Simulation summary

[r²SCAN+rVV10] Pt3PdGe2Si2 in No. 6, +3% biaxial strain in the (001) plane, other dimensions held: average DOS within approximately ±0.2 eV of the Fermi level = 0.239 states/eV per atom
[AM05] PtSi in P213: average DOS within approximately ±0.2 eV of the Fermi level = 0.213 states/eV per atom
[PBE] silver aluminum telluride (AgAlTe2) in No. 164, -1.5% biaxial strain in the (0001) plane: average DOS within approximately ±0.2 eV of the Fermi level = 0.180 states/eV per atom, average vF = 5.193 10⁵ m/s, elastic strain energy = 3.046 meV/atom, mean biaxial stress (tension positive) = -1.269 GPa
[PBE] KTiPBr2 in P-6m2: average DOS within approximately ±0.2 eV of the Fermi level = 0.235 states/eV per atom
[PBE] NbFeCoSi in No. 216, +3% uniaxial strain along [110], other dimensions held: average DOS within approximately ±0.2 eV of the Fermi level = 0.296 states/eV per atom, average vF = 2.657 10⁵ m/s, electron spin polarization in an energy window around EF = 90.76 %, maximum site-projected spin moment = 1.067 μ_B
[PBEsol] cubic niobium nitride: average DOS within approximately ±0.2 eV of the Fermi level = 0.439 states/eV per atom, average vF = 8.746 10⁵ m/s, arithmetic mean of the Voigt and Reuss shear moduli = 147.8 GPa, E_VRH = 387.1 GPa, elastic constant C11 = 746.8 GPa, elastic constant C12 = 133.5 GPa [lab value: shear modulus 165 GPa (Voigt average of elastic constants measured by neutron scattering), Young's modulus 360 GPa (cubic, 298 K), C11 608 GPa (295 K, neutron scattering), C12 134 GPa (295 K, neutron scattering)]
[LDA] FePt2Ni in P4/mmm, +2.25% shear strain between [100] and [001]: average DOS within approximately ±0.2 eV of the Fermi level = 0.935 states/eV per atom, average vF = 3.301 10⁵ m/s, electron spin polarization in an energy window around EF = -52.32 %, maximum site-projected spin moment = 2.991 μ_B, elastic strain energy = 2.745 meV/atom, shearing stress = 3.169 GPa
[LDA] Pt2AgCu5 in No. 65, +1.5% biaxial strain in the (010) plane (remark: doubtful): average DOS within approximately ±0.2 eV of the Fermi level = 0.373 states/eV per atom